First-principles data

Formula & Symmetry & Case & experiment & Theory & Remark & Highest-frequency Γ mode without LO–TO splitting [cm⁻¹] \\
\hline
CaIn3 & Pm-3m & - & - & HSEsol & without LO-TO splitting & 191 \\
Mn3Si & Fm-3m & -1.2% uniaxial strain along [001] & - & PBEsol & doubtful; without LO-TO splitting & 369 \\
Mg3SSe2 & Immm & - & - & PBEsol & without LO-TO splitting & 261 \\
Ag8SF6 & R-3 & - & - & r²SCAN & without LO-TO splitting & 354 \\
rock-salt SrO & - & (001) biaxial strain, ε∥ = +1.6%, ε⊥ = 0 & unstrained SrO (Fm-3m): highest zone-centre phonon = 227 cm⁻¹ (infrared dielectric response) & PBEsol & without LO-TO splitting & 213 \\
ordered In1.5Ga0.5NAs & Amm2 & - & - & PET-OMAD-S (machine-learned potential) & without LO-TO splitting & 460 \\
La3Zn2Ga & P4/mmm & - & - & PBEsol & without LO-TO splitting & 124 \\
Li2Be2PBi & P4mm & - & - & PBEsol & without LO-TO splitting & 524 \\
ordered In0.25Ga0.75Te0.5Se0.5 & R3m & under biaxial strain of +0.5% in the (0001) plane & - & rVV10 & without LO-TO splitting & 263 \\
MgLa2SnO6 & R-3 & - & MgLa2SnO6 (P21/c): highest zone-centre phonon = 668.6 cm⁻¹ (powder, Raman) & r²SCAN+D3(BJ)-ATM & without LO-TO splitting & 690 \\
Au3Zn2Al & Cmmm & at 10 GPa & - & HSE06 & without LO-TO splitting & 282 \\
ZnBiI & Cmcm & - & - & MACE-MPA-0+D3(BJ) (machine-learned potential) & without LO-TO splitting & 170 \\
gray antimony (Sb) & - & under biaxial strain of -3% in the (10-10) plane & unstrained Sb (A7 (Sb-I), R-3m): highest zone-centre phonon = 149.8 cm⁻¹ (300 K, Raman spectroscopy) & HSE12s & without LO-TO splitting & 166 \\
Ba2HfOS3 & Immm & - & - & PBEsol & without LO-TO splitting & 395 \\
Sr6Bi3IBr2 & C2/m & - & - & HSE06 & without LO-TO splitting & 134 \\
TaNi4 & I4/m & - & - & HSE06 & without LO-TO splitting & 245 \\
Ca2Rh & Fm-3m & - & - & PET-OMAD-S (machine-learned potential) & without LO-TO splitting & 203 \\
vacancy-ordered double perovskite Cs2HfBr6 & Fm-3m & in the Cs2HfCl6 lattice & - & HSE06 & without LO-TO splitting & 208 \\
Ba2Li & I4/mcm & in the Ba2Zn lattice & - & HSE06 & without LO-TO splitting & 239 \\
Ti3Ga2 & R-3m & - & - & PBEsol & without LO-TO splitting & 269 \\
B3P2N & P3m1 & - & - & PBEsol & without LO-TO splitting & 1098 \\
CsMgAgS2 & Cmme & +3% biaxial strain in the (010) plane & - & HSE06 & without LO-TO splitting & 366 \\
Ga5N2As2Sb & R3m & +2% biaxial strain in the (0001) plane & - & SevenNet-0 (machine-learned potential) & without LO-TO splitting & 530 \\
wolframite InTaO4 & - & under biaxial strain of +1% in the (001) plane & unstrained InTaO4 (P2/c): highest zone-centre phonon = 829 cm⁻¹ (powder, Raman scattering) & HSE06 & without LO-TO splitting & 819 \\
Ni3AgAu2In6 & R-3 & under biaxial strain of +4.5% in the (0001) plane & - & r²SCAN & without LO-TO splitting & 241 \\
TeSe2 & C2 & - & - & LDA & doubtful: it relaxed to a cell whose proportions differ from the given one's by over 8%; without LO-TO splitting & 169 \\
HfPdCuIn & F-43m & +1.5% biaxial strain in the (110) plane & - & r²SCAN & without LO-TO splitting & 163 \\
NbMo2Se2Te4 & P3m1 & -4.5% biaxial strain in the (0001) plane, other dimensions held & - & rVV10 & without LO-TO splitting & 300 \\
MnNi5P & P4/mmm & - & - & PBEsol & without LO-TO splitting & 402 \\
SrHfN2 & P4/nmm & - & - & PBEsol & without LO-TO splitting & 733 \\
Rb2AuBr & R3m & - & - & PET-OMat-S (machine-learned potential) & without LO-TO splitting & 93 \\
SrMgAg2Si2 & P-3m1 & - & - & HSE06 & without LO-TO splitting & 255 \\